First-principles data

Experimentally, C14H9I (Pnma) has a volume of 11.48 Å³/atom (293 K, diffraction). orthorhombic C₁₄H₉I (space group Pnma) was studied in PET-OMAD-S+D3(BJ) (machine-learned potential), where its cell volume per atom equals 10.4 Å³ per atom. Within r²SCAN+D3(BJ), triclinic C₄H₂₀Cl₆Ir₂O₆ (space group P1̄) (ε_[100] = +3%, uniaxial) is found to have a cell volume per atom of 11.1 Å³ per atom.